crystal & space group & system & method & remark & result & expt. \\
\hline
PbSnSeTe & R3m & - & revPBE & - & volume 32.6 Å³ per atom & - \\
ScAlN2 & Pna21 & - & DFT (PBE) & - & calculated smallest direct gap 3.103 eV & - \\
BaSrHf2O6 & P4/mmm, #123 & - & DFT (r2SCAN) & - & volume 14.1 Å³ per atom & - \\
InGaAl2Sb4 & P3m1, #156 & - & DFT (PBEsol) & without LO-TO splitting & top optical phonon 315 cm⁻¹ & - \\
titanium disulfide & P-3m1 & on the lattice of HfS2 & PBE+D3(BJ) & - & elastic constant C33 10.05 GPa; elastic constant C44 8.96 GPa; Poisson's ratio (Hill average) 0.043 & - \\
Ta3NbAl4 & I4/mmm & - & SevenNet-l3i5 (machine-learned potential) & - & bulk modulus 162 GPa & - \\
MoSTe & - & sheet, -2% biaxial strain in its plane & DFT (PBE) & - & energy relative to the unstrained cell 11.51 meV/atom; mean in-plane stress, positive in tension -2.813 N/m & - \\
Hf2ZrNbO8 & R3m & - & MACE-MPA-0 (machine-learned potential) & without LO-TO splitting & top optical phonon 607 cm⁻¹ & - \\
anti-K2NiF4-type Sr$_4$Sb$_2$O & - & - & LAK & - & hole mass (harmonic mean over directions) 0.329 m_e & - \\
SnWO$_5$ & I4mm & - & DFT (r2SCAN) & - & mean electron mass 1.30 electron masses & - \\
TaW$_6$ & I4/mmm & +0.75% biaxial strain in the (001) plane & DFT (PBE) & doubtful & density of states within about 0.2 eV of the Fermi level 0.356 states/eV per atom & - \\
MoB4 & Immm & - & rev-vdW-DF2 & doubtful: it includes the strain energy of another functional's geometry & energy of formation -0.18 eV per atom & - \\
Ir$_2$AgCuAl$_{12}$ & P3m1 & at 20 GPa & DFT (PBEsol) & - & volume 13.8 Å³ per atom & - \\
BaAgAs & P6$_3$/mmc & +1.5% biaxial strain in the (10-10) plane & DFT (r2SCAN) & - & volume 28.4 Å³ per atom & unstrained BaAgAs (P63/mmc): volume = 27.32 Å³/atom (diffraction) \\
orthorhombic dicobalt silicide & - & spins ferromagnetic & DFT (PBE) & - & volume 10.6 Å³ per atom & Co2Si (Pnma): volume = 10.89 Å³/atom (diffraction) \\
SnSi$_7$C$_8$ & P3m1 & -3% uniaxial strain along [11-20] & SevenNet-l3i5 (machine-learned potential) & - & energy relative to the unstrained cell 9.770 meV/atom; uniaxial stress, positive in tension -9.237 GPa & - \\
Y$_2$ScAsN$_4$ & Pmm2 & - & SCAN & doubtful: it includes the strain energy of another functional's geometry & energy of formation -1.21 eV per atom & - \\
Ga4AlAs4Sb & Imm2 & -1.2% uniaxial strain along [001] & DFT (PBE) & - & lattice constant a 4.151 Å; lattice constant b 4.152 Å; lattice constant c 28.73 Å; density 4.878 g/cm³; mean distance to the nearest neighbour 2.511 Å; shortest distance from Sb to its first shell of neighbours 2.625 Å & - \\
ZrVTi2Si4 & Pmmm & - & DFT (PBE) & - & density of states within about 0.2 eV of the Fermi level 0.673 states/eV per atom & - \\
PdPt$_2$Co$_3$O$_6$ & C2/m & - & DFT (PBEsol) & doubtful & density of states within about 0.4 eV of the Fermi level 0.290 states/eV per atom & - \\
Cd2CrO4 & I4/mmm & - & TPSS & - & density of states within about 0.2 eV of the Fermi level 0.320 states/eV per atom; spin polarisation near the Fermi level 94.71 %; largest spin moment on one atom 1.860 μB & - \\
LuIn$_2$GaO$_6$ & R3 & - & SevenNet-l3i5 (machine-learned potential) & - & bulk modulus 164 GPa & - \\
HfNiSi$_2$ & Pmn2$_1$ & - & AM05 & - & density of states within about 0.2 eV of the Fermi level 0.276 states/eV per atom & - \\
indium monotelluride & R3m & +2.4% biaxial strain in the (0001) plane, other dimensions held & PET-OMAD-S+D3(BJ) (machine-learned potential) & - & energy relative to the unstrained cell 8.319 meV/atom; mean in-plane stress, positive in tension 1.622 GPa & - \\